Computed values

| compound | space group | system | method | remark | computed band gap E<sub>g</sub> [eV] | measured |
|---|---|---|---|---|---|---|
| Ni<sub>3</sub>Mg<sub>2</sub>Ba | #123 | - | MVS | - | 0.00 | - |
| In<sub>2</sub>Al<sub>3</sub>AuSe<sub>8</sub> | #81 | in the unit cell of AgAl<sub>3</sub>In<sub>2</sub>Se<sub>8</sub> | evGW0@r2SCAN | - | 1.52 | - |
| C34H42N6NiS4 | P-1 | at 0.5 GPa | HSE06+D3(BJ) | - | 1.28 | - |
| Rh<sub>6</sub>Ru<sub>2</sub>Cr | #12 | biaxially strained by +2.4% in the (001) plane | DFT-HSE06 | - | 0.00 | - |
| ZnMg<sub>3</sub>Ba<sub>4</sub> | #123 | biaxially strained by +2.4% in the (001) plane | r2SCAN+SOC | - | 0.00 | - |
| Ga<sub>3</sub>Np | #123 | +2.25% uniaxial deformation along [110] | DFT-HSE06 | not the ground state | 0.00 | - |
| In<sub>2</sub>MgO<sub>4</sub> | #64 | - | DFT-PBEsol | - | 0.69 | - |
| Ga<sub>2</sub>Sr<sub>4</sub>C | #141 | - | MS-PBEl | - | 0.00 | - |
| KH2PO3Se | Cm | - | MS2 | - | 4.60 | - |
| HgBa<sub>2</sub>As<sub>2</sub> | #36 | biaxially strained by -1.6% in the (001) plane | TASK | - | 0.76 | - |
| TaFeSr<sub>2</sub>O<sub>6</sub> | #123 | - | v2-sregTM | - | 0.00 | TaFeSr2O6 (alloy, Pnma): band gap 2.08 eV (nanostructure, diffuse reflectance) |
| Ti<sub>5</sub>S<sub>6</sub>Te<sub>4</sub> | #156 | - | HSE06+D3(BJ) | - | 0.00 | - |